Computed values

Cs₂PdAgF₆ in No. 225 / r²SCAN+SOC (remark: doubtful: it includes the strain energy of another functional's geometry) / enthalpy of formation -2.13 eV atom⁻¹
CsReS₄ in No. 141 / DFT-PBEsol / enthalpy of formation -0.52 eV atom⁻¹
strontium dihydride in No. 225 / PBE+D2 / enthalpy of formation -0.59 eV atom⁻¹ [expt.: SrH2 (distorted PbCl2 type, Pnma): formation enthalpy -42.3 kcal/mol]
Ba2SrPb3O9 in Pm / MACE-MPA-0 (machine-learned potential) / enthalpy of formation -1.81 eV atom⁻¹
BeCd₂HgTe₄ in No. 6 / DFT-PBE / enthalpy of formation -0.32 eV atom⁻¹
lutetium sesquioxide in No. 167 / SevenNet-l3i5 (machine-learned potential) / enthalpy of formation -3.66 eV atom⁻¹ [expt.: Lu2O3 (C-type, Ia-3): formation enthalpy -1878 kJ/mol]
NaLaZr₂O₆ in No. 38 / DFT-PBEsol / enthalpy of formation -3.26 eV atom⁻¹
Ti₃MoSi₄ in No. 47 / DFT-r2SCAN / enthalpy of formation -0.42 eV atom⁻¹
KBiO₂ in No. 166 / DFT (LDA) / enthalpy of formation -1.62 eV atom⁻¹
Cr3NiO6 in R3 / DFT-PBE (remark: not the ground state) / enthalpy of formation -1.68 eV atom⁻¹
TaNb₂CN₂ in No. 187 / DFT-PBE (remark: doubtful: it includes the strain energy of another functional's geometry) / enthalpy of formation -0.87 eV atom⁻¹
niobium digermanide in No. 139, MoSi₂-type input structure / PET-OMAD-S (machine-learned potential) / enthalpy of formation -0.36 eV atom⁻¹ [expt.: NbGe2 (P6222): formation enthalpy -20.8 kcal/mol, or -0.301 eV/atom (298 K)]
Zn₂SSe in No. 160 / DFT-r2SCAN (remark: doubtful: it includes the strain energy of another functional's geometry) / enthalpy of formation -0.90 eV atom⁻¹
SrBiS₂F in No. 129 / PBE+D3(BJ) / enthalpy of formation -1.92 eV atom⁻¹
Ru₂RhAl₃ in No. 47 / PET-OMat-S (machine-learned potential) / enthalpy of formation -0.81 eV atom⁻¹
ZrSiC₂ in No. 156, P3m1 chemical order, 12% hetero-pairs / WC (remark: doubtful: it includes the strain energy of another functional's geometry) / enthalpy of formation -0.11 eV atom⁻¹
TaSi₄Ge₅ in No. 8 / PET-OMat-S (machine-learned potential) / enthalpy of formation 0.29 eV atom⁻¹
InB₂N₃ in No. 63 / DFT (LDA) (remark: doubtful: it includes the strain energy of another functional's geometry) / enthalpy of formation -0.57 eV atom⁻¹
PtNi2Cu in P-6m2 / DFT-r2SCAN (remark: doubtful: it includes the strain energy of another functional's geometry) / enthalpy of formation 0.05 eV atom⁻¹
GaAl6PAs6 in Cm / DFT-PBEsol / enthalpy of formation -0.43 eV atom⁻¹
rock salt zinc monoxide, initially in the B1 phase / MACE-MPA-0 (machine-learned potential) / enthalpy of formation -1.43 eV atom⁻¹ [expt.: ZnO (wurtzite, P63mc): formation enthalpy -350.5 kJ/mol (298.15 K)]
NbW₄C₅ in No. 187 / DFT-PBE (remark: doubtful: it includes the strain energy of another functional's geometry) / enthalpy of formation -0.22 eV atom⁻¹
YMnSi in No. 129 / PET-OMat-S (machine-learned potential) / enthalpy of formation -0.61 eV atom⁻¹
CuInIr4O8 in F-43m / SevenNet-0 (machine-learned potential) / enthalpy of formation -0.57 eV atom⁻¹
Hf₂Sn₂S₇Se in No. 8 / SevenNet-0 (machine-learned potential) / enthalpy of formation -0.96 eV atom⁻¹
LuScNi4O8 in C2/m / DFT-PBEsol / enthalpy of formation -1.75 eV atom⁻¹
β-trisilicon tetranitride / SevenNet-0 (machine-learned potential) / enthalpy of formation -1.15 eV atom⁻¹ [expt.: formation enthalpy -828 kJ/mol, or -1.226 eV/atom (powder, 298.15 K, fluorine combustion calorimetry)]
K2AuBi in F-43m / DFT-PBE / enthalpy of formation -0.22 eV atom⁻¹
Ti₃Si in No. 86 / BLYP (remark: doubtful: it includes the strain energy of another functional's geometry) / enthalpy of formation -0.38 eV atom⁻¹
CdHgSeTe in No. 156 / DFT-PBEsol (remark: doubtful: it includes the strain energy of another functional's geometry) / enthalpy of formation -0.28 eV atom⁻¹
MgHg₃Se₂Te₂ in No. 156 / DFT-PBEsol / enthalpy of formation -0.37 eV atom⁻¹
Al₅P₄As in No. 44 / DFT-PBE / enthalpy of formation -0.60 eV atom⁻¹